Mg2TiO4 (P4322): theory against experiment

Density. In the lab it is 3.52 g/cm³ (tetragonal). Calculations give 3.55 g/cm³ with r²SCAN.

Lattice constant a. In the lab it is 5.977 Å (powder XRD), 5.974 Å (tetragonal qandilite, low-temperature form synthesized at 773 K) and 5.975 Å (powder diffraction). Calculations give 5.974 Å with r²SCAN.

Lattice constant c. Measurements give 8.414 Å (powder diffraction) and 8.416 Å (powder XRD). Calculations give 8.393 Å with r²SCAN.